Simulation summary

DFT-HSE06 run on orthorhombic Ag2CdGeS2Te2 (Fmm2) finished: volume = 28 Å³ per atom
r2SCANh+SOC run on trigonal In3Al3As2Sb4 (P3m1) finished: volume = 30 Å³ per atom
DFT-PBEsol run on MnGaGe (P4/nmm), -1.6% uniaxial strain along [100] finished: volume = 14 Å³ per atom
AM05 run on tetragonal BiNbO4 (I41/a) finished: volume = 13 Å³ per atom [observed: BiNbO4 (P-1): volume = 13.55 Å³/atom (diffraction)]
PET-MAD-S 1.6+D3(BJ) (machine-learned potential) run on SiC (Cmmm), at 3 GPa finished: volume = 14 Å³ per atom [observed: SiC (24-layer polytype, R3m) at ambient pressure: volume = 10.37 Å³/atom (diffraction)]
PET-OMAD-S (machine-learned potential) run on tetragonal NbRhAl2 (P4/mmm) finished: volume = 15 Å³ per atom
DFT-PBEsol run on trigonal Sn3Mg3Se5Te (P3m1) finished: volume = 32 Å³ per atom
DFT-r2SCAN run on Rb2K3AgO2Te (Pmm2) finished: volume = 32 Å³ per atom
DFT-r2SCAN run on rhombohedral KLaCs2I6 (R3) finished: volume = 53 Å³ per atom
DFT (LDA) run on cubic TeF6 (Im-3m), at p = 8 GPa finished: volume = 14 Å³ per atom
DFT-PBEsol run on orthorhombic Ca3GeO (Imma), +2.25% (001) biaxial strain finished: volume = 21 Å³ per atom [observed: unstrained Ca3GeO (Pm-3m): volume = 21.14 Å³/atom (diffraction)]
DFT-r2SCAN run on tetragonal CoPt3Ni4 (P4/mmm) finished: volume = 13 Å³ per atom
r2SCAN+SOC run on NbPdGa (P-6m2) finished: volume = 16 Å³ per atom
DFT-PBEsol run on tetragonal Ag2ZnSnTe4 (I-4) finished: volume = 31 Å³ per atom
MS-B86bl run on tetragonal HfZrZnGa (I-4m2) finished: volume = 18 Å³ per atom
r2SCAN+D4 run on In2Al5Sb4As3 (R3m), at 2 GPa finished: volume = 27 Å³ per atom
SOGGA run on Mg3Cd (Fm-3m) finished: volume = 21 Å³ per atom
DFT-r2SCAN run on tetragonal Cs2ZrBr5I (I4mm) finished: volume = 39 Å³ per atom
DFT-r2SCAN run on HfTaN (Cmmm) finished: volume = 14 Å³ per atom
DFT-r2SCAN run on tetragonal NaBaAs (P4/nmm) finished: volume = 30 Å³ per atom
DFT-HSE06 run on tetragonal AgCu5 (P4/mmm), at p = 10 GPa finished: volume = 12 Å³ per atom
DFT-HSE06 run on rhombohedral BiAlPAs (R3m) finished: volume = 27 Å³ per atom
DFT-PBEsol run on cubic RhSn2 (Fm-3m) finished: volume = 21 Å³ per atom [observed: RhSn2 (I4/mcm): volume = 19.37 Å³/atom (diffraction)]
rev-vdW-DF2 run on rhombohedral Ti2GaN (R-3m), at p = 5 GPa finished: volume = 13 Å³ per atom
vdW-DF2 run on tetragonal Nb3S2 (I4/mmm) finished: volume = 20 Å³ per atom
PET-MAD-S 1.6 (machine-learned potential) run on Ir4PtAl5 (P4/mmm) (remark: doubtful: it relaxed to a cell whose proportions differ from the given one's by over 8%) finished: volume = 14 Å³ per atom
DFT-PBEsol run on rhombohedral Ga2Al5P4Sb3 (R3m), +4.5% (11-20) biaxial strain finished: volume = 25 Å³ per atom
DFT-HSE06 run on MgTi2O5 (Cmcm) finished: volume = 13 Å³ per atom [observed: volume = 11.37 Å³/atom (diffraction)]
HSE12s run on cubic NbNiSn (F-43m), at p = 1.5 GPa finished: volume = 17 Å³ per atom
vdW-DF2 run on rhombohedral SrLaPSe (R3m), -0.8% (0001) biaxial strain finished: volume = 31 Å³ per atom
LAK run on tetragonal InAlSb2 (P-4m2), at p = 2 GPa finished: volume = 33 Å³ per atom
EAM (force field) run on tetragonal Ti2W (I4/mmm), -3% (001) biaxial strain (remark: doubtful: it relaxed to a cell whose proportions differ from the given one's by over 8%) finished: volume = 18 Å³ per atom